Computed values

ordered Sr0.5Ca0.5As (P-62m, no. 189) | r²SCAN + spin-orbit coupling | valence-band spin splitting Δv: 0.00 meV | conduction-band spin splitting: 0.00 meV
V6MoAl (Pm-3, no. 200) | r²SCAN | D(EF): 0.93 per eV per atom
CoSc2SnO6 (R3) | r²SCAN+U | modulus of elasticity in shear: 72.0 GPa | tensile modulus: 191 GPa | Poisson's ratio ν: 0.32 | mass per unit volume: 5.21 g/cm³ | bulk modulus: 178 GPa | universal anisotropy: 0.14
CsAg5F8 (C2/m, no. 12) | r²SCAN | ΔEf: -1.47 eV atom⁻¹
Ba3Pd2Bi7 (Cmmm, no. 65) | r²SCAN+rVV10 | ρλ along the worst axis: 75.8 ×10⁻¹⁶ Ω m²
MgHfN2 (R-3m, no. 166) | r²SCAN | mean Mg Bader volume: 4.9 Å³ | mean Hf Bader volume: 10.2 Å³ | mean N Bader volume: 14.9 Å³
ZrSnCl6 (P-31c, no. 163) | r²SCAN+rVV10 | Zr 4d PDOS per atom integrated over occupied states: 2.4 | Sn 5s PDOS per atom integrated over occupied states: 1.9 | DOS-weighted average of E − E_VBM over occupied Sn 5s states: -4.27 eV | Sn 5p PDOS per atom integrated over occupied states: 1.3 | Cl 3p PDOS per atom integrated over occupied states: 5.4 | DOS-weighted average of E − E_VBM over occupied Cl 3p states: -2.59 eV
Mg5Au (P-62m, no. 189) | r²SCAN | N(EF) including spin-orbit coupling: 0.25 per eV per atom
Ba2SrPt2 (C2/m) | r²SCAN | N(EF) including spin-orbit coupling: 0.42 per eV per atom
Cs5USe5 (C2/m, no. 12) | r²SCAN+rVV10 | largest sphere-integrated spin magnetic moment: 1.39 μ_B
HfNbB4 (Immm, no. 71) | r²SCAN | L*: 78 | a*: 3 | b* (CIELAB color): 9 | chroma in the CIE L*a*b* colour space: 10
Sc4Pd3Pt2 (C2/m, no. 12) | r²SCAN | single-crystal elastic constant C11: 173 GPa | single-crystal elastic constant C12: 123 GPa | single-crystal elastic constant C13: 102 GPa | single-crystal elastic constant C22: 180 GPa | single-crystal elastic constant C23: 100 GPa | single-crystal elastic constant C33: 179 GPa
NaPaOSe2 (Cmcm, no. 63) | r²SCAN | cell volume per atom: 22.8 A^3/atom
γ-germanium telluride | r²SCAN+rVV10 | ΔEf: -0.03 eV atom⁻¹ [observed: GeTe (R3m): formation enthalpy -49.6 kJ/mol (at 298 K)]
Pt2Zn3In2 (P63/mmc) | r²SCAN | L*: 84 | a*: 1 | b* (CIELAB color): 25 | chroma in the CIE L*a*b* colour space: 25
WPd4Ag (Pmmm, no. 47) | r²SCAN | calculated band gap with SOC: 0.00 eV